Calculations on AgBMgO3 in P-1, #2 with mTASK (remark: doubtful) yield a directionally averaged hole effective mass (harmonic mean) of 2.381 mₑ.

With DFT (r2SCAN), we obtain for C2LaNSc2 in P-3m1, #164 (fixed LaSc2NO2 cell) a lowest Γ-point phonon frequency excluding acoustic modes (imaginary reported as negative) of 106.5 cm-1.

With r2SCAN+D3(BJ)-ATM, we obtain for AsBIn3Sb3 in Pm, #6 a formation energy from the elements of 0.09 eV per atom.

Calculations on skippenite (Bi2Se2Te) in R-3m (-1.5% biaxial strain in the (0001) plane) with DD-r2SCANH yield a calculated smallest valence-to-conduction band gap at the same k-point of 1.301 eV. In the lab, unstrained Bi2Se2Te (alloy, R-3m) shows a band gap of 0.25 eV (ARPES at 10-80 K).

Calculations on GaAl4N5 in R3m with DFT (PBEsol) yield a cell volume per atom of 10.7 Å³ per atom.

With DFT (r2SCAN), we obtain for VW in Fd-3m, #227 a cell volume per atom of 14.6 Å³ per atom.

Calculations on CaPdCoP2 in F222 with BEEF-vdW yield a magnetic moment of 0.25 Bohr magnetons per atom.

With DFT (PBEsol), we obtain for CaPdSn in P4/nmm (on the lattice of CaNiSn) (remark: without LO-TO splitting) a maximum zone-center phonon frequency (no LO-TO splitting) of 217 cm-1.

With DFT (PBEsol), we obtain for GePb5Sn2 in Cmm2, #35 an average DOS within approximately ±0.2 eV of the Fermi level of 0.227 states/eV per atom.

With MACE-MPA-0 (machine-learned potential), we obtain for Ag2PbSSiTe3 in Cm, #8 (remark: without LO-TO splitting) a maximum zone-center phonon frequency (no LO-TO splitting) of 412 cm-1.

With WC, we obtain for La2Co2O3S2 in I4/mmm (remark: not the ground state) an average DOS within approximately ±0.2 eV of the Fermi level of 0.418 states/eV per atom, a near-E_F spin polarization of -46.45 % and a largest on-site spin moment of 2.351 Bohr magnetons.

Calculations on Pd2V3 in I4/mmm, #139 with r2SCAN+SOC yield a formation energy from the elements of -0.23 eV per atom.

Calculations on HgTi in P4/nmm, #129 with HISS yield a calculated E_g of 0.00 eV.

With r2SCAN+rVV10, we obtain for Mo2NbSe2Te4 in P3m1, #156 (under an applied pressure of 1.5 GPa) a calculated E_g of 0.00 eV.

Calculations on L12 Al3Y with DFT (r2SCAN) yield an average DOS within approximately ±0.2 eV of the Fermi level of 0.279 states/eV per atom, an avg. Fermi velocity v_F of 8.717 10⁵ m/s, a free-carrier plasma energy averaged over all directions of 5.959 eV and a (ρλ)_avg over directions of 14.27 10⁻¹⁶ Ω m².

With PET-OMat-S (machine-learned potential), we obtain for ZrNbGe in I4/mmm a highest Γ-point phonon frequency of the simulation cell of 288.2 cm-1.